When the point defect Se<sub>Al</sub> in orthorhombic perovskite scandium orthoaluminate (1 in 8) is calculated with vdW-DF2 (remark: doubtful), the computed max. energy gap near E<sub>F</sub> is 1.823 eV. When rhombohedral KSrBr<sub>3</sub> (R-3) is calculated with MS1, the computed max. energy gap near E<sub>F</sub> is 5.480 eV and the computed E<sub>LUMO</sub> − E<sub>HOMO</sub> is 5.480 eV. We ran B3LYP on MgSc2MoO6 (R3) and found that its computed max. energy gap near E<sub>F</sub> is 2.346 eV and its largest local spin magnetic moment μ<sub>spin</sub> is 1.251 μB. We ran HSE06 hybrid DFT on the point defect S<sub>Te</sub> (next to 4 Cd) in monoclinic Cd<sub>3</sub>Hg<sub>2</sub>Te<sub>5</sub> (Cm) (1 in 15) and found that its computed max. energy gap near E<sub>F</sub> is 0.751 eV and its computed E<sub>LUMO</sub> − E<sub>HOMO</sub> is 0.751 eV. We ran TASK on monoclinic ScCu<sub>4</sub>Ga<sub>3</sub>O<sub>8</sub> (P2/m) and found that its computed max. energy gap near E<sub>F</sub> is 1.993 eV and its computed E<sub>LUMO</sub> − E<sub>HOMO</sub> is 1.993 eV. We ran r2SCAN meta-GGA on the neutral point defect Al<sub>In</sub> in trigonal InAl<sub>3</sub>PAs<sub>3</sub> (P3m1) (32-atom cell) and found that its computed max. energy gap near E<sub>F</sub> is 1.653 eV and its computed E<sub>LUMO</sub> − E<sub>HOMO</sub> is 1.653 eV. When the neutral point defect V<sub>Pb</sub> (next to 1 As and 5 I) in triclinic Pb<sub>4</sub>AsI<sub>5</sub> (P-1) (30-atom cell) is calculated with DFT-LDA, the computed max. energy gap near E<sub>F</sub> is 0.720 eV and the computed E<sub>LUMO</sub> − E<sub>HOMO</sub> is 0.000 eV. When orthorhombic AgNi<sub>2</sub>GaF<sub>8</sub> (Cmmm) is calculated with DFT-LDA (remark: doubtful: the result may have an error that comes from the set-up or the analysis), the computed max. energy gap near E<sub>F</sub> is 0.536 eV. Experiment gives undoped Sr3Ti2O7 (layered perovskite, I4/mmm) a band gap of 3.2 eV. When the point defect Hf<sub>Sr</sub> (9-fold site) in Ruddlesden–Popper Sr<sub>3</sub>Ti<sub>2</sub>O<sub>7</sub> (I4/mmm) (8.33% Hf) is calculated with HSE06 hybrid DFT (remark: doubtful: the moment doesn't fit the electron count, so bands are partly filled on this k-mesh), the computed max. energy gap near E<sub>F</sub> is 3.645 eV, the computed E<sub>LUMO</sub> − E<sub>HOMO</sub> is 0.000 eV, the total spin moment m<sub>s</sub> of the cell is 1 μB and the largest local spin magnetic moment μ<sub>spin</sub> is 0.238 μB. When Sb substituting for P in CuPN2 (I-42d) (1 in 10) is calculated with BEEF-vdW, the computed max. energy gap near E<sub>F</sub> is 1.176 eV and the computed E<sub>LUMO</sub> − E<sub>HOMO</sub> is 1.176 eV. When undoped SiO2 (amorphous, fused silica) is measured, the band gap is 9.0 eV (298 K). When the point defect S<sub>O</sub> (site 5 of 5) in orthorhombic silicon dioxide (Cmc2<sub>1</sub>) (6.25% S) is calculated with PBEsol+D3(BJ), the computed max. energy gap near E<sub>F</sub> is 4.743 eV and the computed E<sub>LUMO</sub> − E<sub>HOMO</sub> is 4.743 eV. We ran HSE06 hybrid DFT on O substituting for N (7-fold site) in Li4Sr3Si2N6 (C2/m) (1 in 18) and found that its computed max. energy gap near E<sub>F</sub> is 3.046 eV and its computed E<sub>LUMO</sub> − E<sub>HOMO</sub> is 0.000 eV. Measurements on undoped CdSnP2 (chalcopyrite, I-42d) find a band gap of 1.17 eV (direct, lowest interband transition A). When the point defect Se<sub>Cd</sub> in cadmium tin diphosphide chalcopyrite (25% Se) is calculated with HISS, the computed max. energy gap near E<sub>F</sub> is 0.925 eV and the computed E<sub>LUMO</sub> − E<sub>HOMO</sub> is 0.925 eV. When Hg3Zn4Te7 (P1) is calculated with r2SCAN+D3(BJ)-ATM, the computed max. energy gap near E<sub>F</sub> is 0.638 eV and the computed E<sub>LUMO</sub> − E<sub>HOMO</sub> is 0.638 eV. In experiments on Ag2GeS3 (Cmc21), the optical gap is 2.04 eV (extrapolated as for an indirect gap, at an unstated temperature, by diffuse reflectance, on a polycrystalline sample). We ran HSE06 hybrid DFT on the point defect Pb<sub>Ag</sub> (site 1 of 2) in monoclinic Ag<sub>2</sub>GeS<sub>3</sub> (Cc) (1 in 12) and found that its computed max. energy gap near E<sub>F</sub> is 1.125 eV and its computed E<sub>LUMO</sub> − E<sub>HOMO</sub> is 0.000 eV. In the lab, undoped Ga2Se3 (β, Cc) shows a band gap of 1.98 eV (300 K, indirect, optical absorption). When Ni substituting for Ga (site 2 of 2) in β-Ga2Se3 (Cc) (25% Ni) is calculated with HSE06 hybrid DFT, the computed max. energy gap near E<sub>F</sub> is 0.992 eV and the computed E<sub>LUMO</sub> − E<sub>HOMO</sub> is 0.000 eV. When triclinic Cu<sub>2</sub>HgIn<sub>2</sub>S<sub>5</sub> (P1) is calculated with LC-ωPBE+SOC, the computed max. energy gap near E<sub>F</sub> is 5.570 eV and the computed E<sub>LUMO</sub> − E<sub>HOMO</sub> is 5.570 eV. When rhombohedral La<sub>2</sub>PbTiO<sub>6</sub> (R3) is calculated with r2SCAN0, the computed max. energy gap near E<sub>F</sub> is 4.506 eV and the computed E<sub>LUMO</sub> − E<sub>HOMO</sub> is 4.506 eV. We ran HSE06 hybrid DFT on the point defect Cd<sub>Sb</sub> (site 1 of 2) in rhombohedral GST-124 (R3m) (1 in 8) and found that its computed max. energy gap near E<sub>F</sub> is 0.410 eV and its computed E<sub>LUMO</sub> − E<sub>HOMO</sub> is 0.000 eV. Measurements on undoped SbSI (Pnma) find a band gap of 1.9 eV (powder, room-temperature diffuse reflectance). When the point defect As<sub>S</sub> in monoclinic antimony sulfide iodide (C2/m) (1 in 12) is calculated with HSE06+D3(BJ), the computed max. energy gap near E<sub>F</sub> is 1.553 eV and the computed E<sub>LUMO</sub> − E<sub>HOMO</sub> is 0.000 eV. We ran mBEEF on Ag substituting for Mg (6-fold site) in Mg2ZnAs2 (P3m1) (1 in 12) and found that its computed max. energy gap near E<sub>F</sub> is 0.920 eV and its computed E<sub>LUMO</sub> − E<sub>HOMO</sub> is 0.000 eV. When the point defect Ta<sub>Ti</sub> in a sheet of TiPtSe<sub>4</sub> (1 in 6) is calculated with DFT (PBEsol), the computed max. energy gap near E<sub>F</sub> is 0.550 eV and the computed E<sub>LUMO</sub> − E<sub>HOMO</sub> is 0.000 eV. We ran DD-RSH-CAM on trigonal TiSi<sub>3</sub>O<sub>8</sub> (P3) and found that its computed max. energy gap near E<sub>F</sub> is 10.03 eV and its computed E<sub>LUMO</sub> − E<sub>HOMO</sub> is 10.03 eV. When the neutral point defect V<sub>As</sub> (site 3 of 7) in monoclinic InGa<sub>3</sub>Al<sub>3</sub>As<sub>7</sub> (Cm) (42-atom cell) is calculated with HSE06 hybrid DFT, the computed max. energy gap near E<sub>F</sub> is 0.330 eV and the computed E<sub>LUMO</sub> − E<sub>HOMO</sub> is 0.000 eV.